First-principles data

[PET-OMat-S+D3(BJ) (machine-learned potential)] triclinic Mo4S6TeSe (P1, #1): formation energy = -0.88 eV/atom
[PBEsol+D3(BJ)] trigonal InGaSe2 (P3m1, #156) (remark: doubtful: it includes the strain energy of another functional's geometry): formation energy = -0.44 eV/atom
[PET-OMAD-S (machine-learned potential)] cubic NbMo15 (Pm-3m, #221): formation energy = -0.02 eV/atom
[r²SCAN] AlB2N2P (P3m1): formation energy = -0.73 eV/atom
[SevenNet-l3i5 (machine-learned potential)] rhombohedral Ag3AsSe3 (R3c, #161): formation energy = -0.10 eV/atom; vs lab value: formation enthalpy -101.8 kJ/mol (powder, 298 K, EMF with solid electrolyte)
[LDA] orthorhombic Ti2TaRu (Ama2, #40) (remark: doubtful: it includes the strain energy of another functional's geometry): formation energy = -0.26 eV/atom
[GGA-PBEsol] cubic Hf6WSi (Pm-3, #200): formation energy = -0.05 eV/atom
[r²SCAN] monoclinic SnSeO5 (C2/c, #15): formation energy = -1.08 eV/atom